Calculated properties

[PBE] columbium (space group Fm-3m): atomic volume = 18.7 Å³ per atom [experimental value: Nb (Im-3m): volume 18.07 Å³/atom (diffraction)]
[MACE-MPA-0+D3(BJ) (machine-learned potential)] GaSbSe2Te (space group R3m): atomic volume = 25.2 Å³ per atom
[MACE-MPA-0 (machine-learned potential)] Zr5C2N3 (space group R-3m): atomic volume = 12.6 Å³ per atom
[PET-OMat-S (machine-learned potential)] Ti4CN3 (space group Pm-3m): atomic volume = 9.7 Å³ per atom
[GFN1-xTB (tight binding)] HfTi5C3N3 (space group Cm): atomic volume = 9.8 Å³ per atom
[rigid-ion Morse (force field)] MgZn3O4 (space group P3m1), +1.2% biaxial strain parallel to (0001): atomic volume = 11.8 Å³ per atom
[BLYP] MgZnO2 (space group P3m1): atomic volume = 12.5 Å³ per atom
[PBE] CuGaTi2O6 (space group R3), uniaxial strain ε = +1.6% along [1-100]: atomic volume = 10.5 Å³ per atom
[PBE] CdIn2SiO6 (space group P4/mmm): atomic volume = 12.2 Å³ per atom
[PBE] Ta2N2PCl (space group Pc), -1% biaxial strain parallel to (010): atomic volume = 14.3 Å³ per atom
[PBE] MgZnSn2O6 (space group R3), -1% biaxial strain parallel to (0001): atomic volume = 11.7 Å³ per atom
[PET-MAD-S 1.6 (machine-learned potential)] HgTiNSb (space group P3m1) (remark: doubtful: it relaxed to a cell whose proportions differ from the given one's by over 8%): atomic volume = 23.2 Å³ per atom
[MACE-MPA-0 (machine-learned potential)] Ta2Ir3Pt3B2 (space group P4mm): atomic volume = 15.6 Å³ per atom
[LDA] CsRbAgInCl6 (space group F-43m): atomic volume = 26.2 Å³ per atom
[PBE] Sn5STe4 (space group I4/mmm): atomic volume = 31.5 Å³ per atom
[r²SCAN] Ba2BiNbO6 (space group Amm2), at 2.5 GPa (remark: doubtful: the k-mesh, or the interpolation on it, may be too coarse): atomic volume = 16.3 Å³ per atom
[SevenNet-l3i5 (machine-learned potential)] Li2Mn3GaO8 (space group R-3m), at 12 gigapascals: atomic volume = 9.6 Å³ per atom
[LDA] MgCdZnO3 (space group Cm), uniaxial strain ε = +3% along [001]: atomic volume = 12.9 Å³ per atom
[PET-OMAD-S (machine-learned potential)] Mg2CdIn2SiO8 (space group Cm), +0.8% biaxial strain parallel to (001): atomic volume = 12.0 Å³ per atom
[PBE] HfNbCl6 (space group Fm-3m): atomic volume = 29.9 Å³ per atom
[rev-vdW-DF2] gallium mononitride (space group P63/mmc), at 3 gigapascals: atomic volume = 14.3 Å³ per atom [experimental value: GaN (P63mc) at ambient pressure: volume 11.52 Å³/atom (diffraction)]
[PET-MAD-S 1.6+D3(BJ) (machine-learned potential)] GaIn2PAs2 (space group I-4m2): atomic volume = 25.2 Å³ per atom
[PBEsol] MoIr (space group R-3m), +3% biaxial strain parallel to (0001): atomic volume = 15.3 Å³ per atom [experimental value: unstrained MoIr (Pmma): volume 14.64 Å³/atom (diffraction)]
[PBE+D3(BJ)] Nb2Mo2S5Se3 (space group P3m1), +1.6% biaxial strain parallel to (0001): atomic volume = 19.3 Å³ per atom